Q: What does MS1 give for A15 W (-1.5% uniaxial strain along [110])?
A: The atomic volume is 15.9 Å3/atom.
When unstrained W (Pm-3n) is measured, the volume is 16.42 Å³/atom (diffraction).

Task: estimate the mBEEF result for AlPd₂ (I4/mcm, No. 140).
Answer: DOS near E_F (about ±0.2 eV) 0.341 states/eV per atom

Q: What does mTASK give for In3Al2AsSb4 (Imm2)?
A: The directionally averaged hole effective mass (harmonic mean) is 0.154 m_e and the median optical transition energy is 4.457 eV.

Task: estimate the OFR2 result for Ti3Ru2Pt (P4/mmm) (remark: doubtful: it includes the strain energy of another functional's geometry).
Answer: E_form -0.77 eV/atom